Calculations on lanthanum zinc titanate (#148) (-2% biaxial strain in the (0001) plane) with DFT-PBEsol yield a calculated minimum direct band gap of 3.010 eV. Experimentally, unstrained La2ZnTiO6 (P21/c) has a band gap of 3.9 eV (powder, diffuse reflectance).
With DFT-r2SCAN, we obtain for lead disulfide (#140) a calculated minimum direct band gap of 1.052 eV.